- Ba2SnTiO6 (barium tin titanium oxide) (P4/mmm): MS2 computed E_g (direct) 2.438 eV
- Ga2PAs (P3m1), -3% biaxial strain in the (10-10) plane, other dimensions held: HSE06@PBE computed E_g (direct) 1.511 eV; vs experimental value: GaP0.5As0.5 (alloy, F-43m): smallest direct gap 2.04 eV (polycrystal, 1e+17 carriers per cm³, 300 K, electroreflectance)
- stishovite (silicon(IV) oxide): PBE computed E_g (direct) 5.139 eV; vs experimental value: optical gap 8.75 eV (single crystal, 290 K, optical absorption threshold)
- ScLa2InO6 (R3): r2SCAN0 computed E_g (direct) 6.854 eV
- Al3GaN4 (Pm-3m): r²SCAN computed E_g (direct) 2.650 eV; vs experimental value: Al3GaN4 (alloy, P63mc): band gap 5.2 eV (film, doped, 295 K, photoluminescence)
- AlBNP (R3m): PBE0@PBE computed E_g (direct) 3.127 eV
- Pb3STe2 (I4/mmm), -0.8% (001) biaxial strain: PBE computed E_g (direct) 0.330 eV
- B2CSe (P3m1): HSE06@PBE computed E_g (direct) 4.297 eV
- antifluorite dipotassium hexachloroplatinate: RPBE computed E_g (direct) 1.838 eV
- BaTiO3 (I4/m), -1% biaxial strain in the (001) plane: AM05 computed E_g (direct) 2.703 eV; vs experimental value: unstrained BaTiO3 (tetragonal, P4mm): smallest direct gap 3.13 eV (single crystal, 298 K, from k^2 extrapolation, optical absorption edge)
- CaVAsO6 (Cm), -1% (001) biaxial strain: mBJ computed E_g (direct) 3.143 eV
- InGaY2N4 (P-42m): GW (G0W0@PBE) computed E_g (direct) 1.015 eV
- CsSnClI2 (Pmmm): GW (G0W0@PBE) computed E_g (direct) 2.747 eV
- LaYTa2O8 (lanthanum yttrium tantalum oxide) (C2), +1.5% (001) biaxial strain: PBEsol computed E_g (direct) 4.239 eV
- wurtzite AlP (P63mc): r2SCAN0 computed E_g (direct) 4.147 eV; vs experimental value: AlP (F-43m): smallest direct gap 3.62 eV
- YIn2GaO6 (yttrium indium gallium oxide) (R3): HSE06 computed E_g (direct) 3.671 eV